First-principles data

MACE-MPA-0 (machine-learned potential) gives InAuO (P4/mmm) a volume of 17.9 Å³/atom. PET-OMAD-S (machine-learned potential) gives orthorhombic SnHgSTe (Pmm2) a volume of 27.1 Å³/atom. Measurements on CsPbBr3 (Pm-3m) find a volume of 40.45 Å³/atom (diffraction). PBE+D3(BJ) predicts that alpha-CsPbBr3 has a volume of 42.0 Å³/atom. Experimentally, unstrained In2Ge2O7 (C2/m) has a volume of 12.54 Å³/atom (diffraction). PET-OMat-S (machine-learned potential) predicts that monoclinic In2Ge2O7 (-0.8% uniaxial strain along [100]) has a volume of 13.5 Å³/atom. revPBE gives cubic FeCoPt2 (Fm-3m) (remark: not the ground state) a volume of 14.4 Å³/atom. PBE gives tetragonal W2Mo2GeSi7 (P4mm) (+1.2% biaxial strain in the (001) plane) a volume of 14.1 Å³/atom. PBEsol gives tetragonal Mg2GeZnS4 (P4mm) a volume of 17.4 Å³/atom. MACE-MPA-0+D3(BJ) (machine-learned potential) gives monoclinic MgZn5O6 (Cm) (-1.2% uniaxial strain along [100]) a volume of 12.1 Å³/atom. PET-OMAD-S+D3(BJ) (machine-learned potential) predicts that cubic BaSrZr2O6 (Fm-3m) (-1.6% biaxial strain in the (001) plane) has a volume of 13.8 Å³/atom. SevenNet-l3i5 (machine-learned potential) gives hexagonal Ti4CdSnC2 (P-6m2) a volume of 15.2 Å³/atom. PBE predicts that monoclinic BaPO3 (P21/c) (+3% uniaxial strain along [100]) has a volume of 18.1 Å³/atom. PET-MAD-S 1.6 (machine-learned potential) gives SnSiGe2 (P-4m2) (-3% uniaxial strain along [100]) a volume of 24.5 Å³/atom.